First-principles data

r2SCAN gives Sc2Tc3Si [R-3m] a formation energy from the elements of -0.51 eV/atom. r2SCAN predicts that NaCaMgAlS4 [Pc] has a formation energy from the elements of -1.69 eV/atom. r2SCAN predicts that Pb4Ti3GeO12 [I4mm] has a modulus of rigidity (G) of 49 GPa and a Young's modulus of 122 GPa. HSE06 predicts that PbSnIr2O6 [P63/m] has a calculated lowest direct bandgap of 2.71 eV, a ρ of 8.86 g/cm3 and a decomposition energy ΔEd (compound minus competing phases) of 83 meV/atom. r2SCAN gives GdFeNi2 [Cm] a calculated band gap Eg of 0.00 eV. r2SCAN gives the (100) surface of CdZn2O3 [Imm2] a surface energy per unit area of 1.00 J m-2. r2SCAN+U with the gap of HSE06, with independent particles predicts that Cu4Co3AlO8 [P2/m] has a film extinction coefficient at 248 nm of 1.72 and an optical constant n of the film at a wavelength of 248 nm of 2.76. r2SCAN gives TbAl2Ge2 [P-3m1] a modulus of rigidity (G) of 41 GPa and a Young's modulus of 105 GPa. r2SCAN predicts that NaGeN [P63mc] has a calculated lowest direct bandgap of 2.35 eV. r2SCAN+U predicts that TiV2O4 [Pnma] has a net magnetic moment μ of 0.00 Bohr magnetons per atom. Meep, on r2SCAN with the gap of HSE06 predicts that half-Heusler HfCoSb (gap: HSE06, wavelength: 248, period: 100, width: 30, height: 150) has a wire-grid polarizer extinction ratio at 248 nm of 36.1 dB and a transmittance of the wire-grid polariser at a wavelength of 248 nm of 45 %. G0W0@r2SCAN gives Ba4Bi2CdZnO12 [R-3m] a quasiparticle band narrowing at the Fermi energy (G₀W₀ on top of r²SCAN) of -4 %, an occupied band width W_occ (G0W0 starting from r²SCAN) of 5.64 eV and a G0W0 quasiparticle weight at the Fermi level (r2SCAN starting point) of 0.54. HSE06 gives weberite Pb2Sb2O7 [Ima2] (temperature: 300) a κL,c (300 K, BTE, HSE06) of 1.64 W/(m·K). HSE06 gives YOF [P2/c] a calculated lowest direct bandgap of 6.82 eV. When YOF (R-3m) is measured, the band gap is 7.2 eV (powder). r2SCAN predicts that BaHg5 [P6/mmm] has a formation energy from the elements of -0.31 eV/atom. r2SCAN gives the (010) facet of TlPb2InSe4 [Cmmm] a surface energy per unit area of 0.23 J m-2. r2SCAN predicts that the (214) facet of Mg2CuGa4 [P4/mmm] has a surface energy per unit area of 0.71 J m-2. r2SCAN's bands fitted to HSE06's (with spin-orbit coupling) gives TiO2 [R-3] (temperature: 600, bands: hse06, doping: 21) an Eg used (HSE06+SOC, < 0 for band overlap) of 4.46 eV. r2SCAN+rVV10 predicts that PbCu2MgSnTe4 [Cm] has a cell volume per atom of 27.6 Å3/atom. r2SCAN gives ScTiNbB6 [P63/mmc] a room-temperature resistivity of 8.0 micro-ohm cm. PBEsol predicts that Zr2CdC [R-3m] has a cell volume per atom of 17.7 Å3/atom. r2SCAN gives Ta8MoGa2Sn [Cccm] a ρ of 14.32 g/cm3, a decomposition energy ΔEd (compound minus competing phases) of 113 meV/atom, an atomization energy per atom of 6.63 eV/atom and a total DOS at the Fermi energy of 1.22 per eV per atom. r2SCAN predicts that the (010) facet of Cs2Hf3Ge3WO16 [Cm] has a surface energy per unit area of 0.77 J m-2. r2SCAN+U predicts that RbCrVO3F3 [P3] has a modulus of rigidity (G) of 23 GPa and a Young's modulus of 60 GPa. r2SCAN+U+rVV10 gives TaVO5 [P21/c] an ε(0) of 29.2. r2SCAN gives Ta4CoGe [Cmme] a net magnetic moment μ of 0.00 Bohr magnetons per atom. Boltzmann equation in r2SCAN gives BeS [P63mc] a proportion of κL due to wave-like phonon tunnelling at 300 K (Boltzmann equation, r2SCAN) of 0.16 %, an anisotropy factor κ_lat(max)/κ_lat(min) at T = 300 K from the BTE with the r2SCAN meta-GGA of 1.25, a r2SCAN BTE phonon thermal conductivity κph in the direction of poorest heat conduction at 300 K of 93.69 W/(m·K), a mean relative phonon linewidth at 300 K (BTE, r2SCAN) of 0.32 % and an avg. lattice thermal conductivity (LTC) at 300 K with the r2SCAN meta-GGA of 109.2 W/(m·K). r2SCAN+rVV10 predicts that the (211) surface of AgGaGeSiP4 [I-4] (remark: may be polar) has a surface energy per unit area of 1.05 J m-2. r2SCAN+rVV10 predicts that Cs6Rb2AuTl6In5 [R-3c] has a cell volume per atom of 41.9 Å3/atom. Boltzmann equation in PET-MAD, on a structure that the potential relaxed and DFT didn't gives CuB3SeS3 [C2/m] (temperature: 300) a fractional contribution of the wave-like channel to κph at T = 300 K from the BTE using a machine-learning potential (MLP) of 4.90 %, a Γ_4ph/Γ_total of heat-carrying modes (300 K, BTE, ML potential) of 8.9 %, a Λ at κ_cum/κL = 0.5 (MLP-based phonon BTE, 300 K) of 11.2 nm, a κL along a at 300 K (MLIP, BTE) of 3.01 W/(m·K), a lattice thermal conductivity along the b axis at 300 K from the Boltzmann transport equation with a machine-learning potential of 8.38 W/(m·K) and a lattice thermal conductivity κL in the c direction at 300 K from the phonon BTE with a machine learning interatomic potential of 3.46 W/(m·K). HSE06 predicts that GaAl3P4 [Cm] has a calculated lowest direct bandgap of 2.48 eV and a calculated band-gap energy (incl. SOC) of 2.36 eV. r2SCAN+rVV10 gives spinel MgRh2O4 a calculated band gap Eg of 1.56 eV.